DFT results

* TiW₂ (0001) surface (P-3m1, #164), 11.0 Å film: GGA-PBEsol calculated band gap Eg 0.00 eV
* ordered Hf₀.₅Ti₀.₅GeO₄ (Immm, #71): r2SCAN+rVV10 calculated band gap Eg 2.02 eV
* hexagonal diamond Si (P6₃/mmc, #194): HSE06@PBE calculated band gap Eg 1.01 eV [observed: optical gap 1.2 eV (4H, single crystal)]
* ordered Sb₂Te₁.₅S₁.₅, isolated sheet: HSE06@PBE calculated band gap Eg 1.10 eV
* beta-NaFeO2-type ZnGeN₂ (1 0 0) surface, 8.1 Å film: LDA calculated band gap Eg 1.12 eV [observed: bulk ZnGeN2 (Pna21): band gap 3.2 eV (powder, diffuse reflectance at room temperature)]
* WSeTe (P6₃mc, #186), isolated sheet, 3 layers: HSE06@PBE (remark: doubtful: the step to a band edge, which was taken from another method's bands, may not hold here) calculated band gap Eg 0.71 eV
* In2PAs (I-42d), (110) surface, 8.6 Å film: GGA-PBE calculated band gap Eg 0.99 eV
* InAl₄GaN₆ (Pm, #6): HSE06@PBE calculated band gap Eg 3.20 eV
* AgCoGaO3 (Pmn21): r2SCAN+rVV10 calculated band gap Eg 0.00 eV
* ScAlO₃ perovskite (0 0 1) surface, 5.0 Å film: GGA-PBE calculated band gap Eg 3.17 eV
* low cristobalite (SiO₂), (0 0 1) face, 10.6 Å film: HSE06@PBE calculated band gap Eg 5.65 eV [observed: bulk SiO2 (amorphous, fused silica): band gap 8.9 eV]
* In₆P₂Sb₃As (Pmm2, #25): r²SCAN calculated band gap Eg 0.00 eV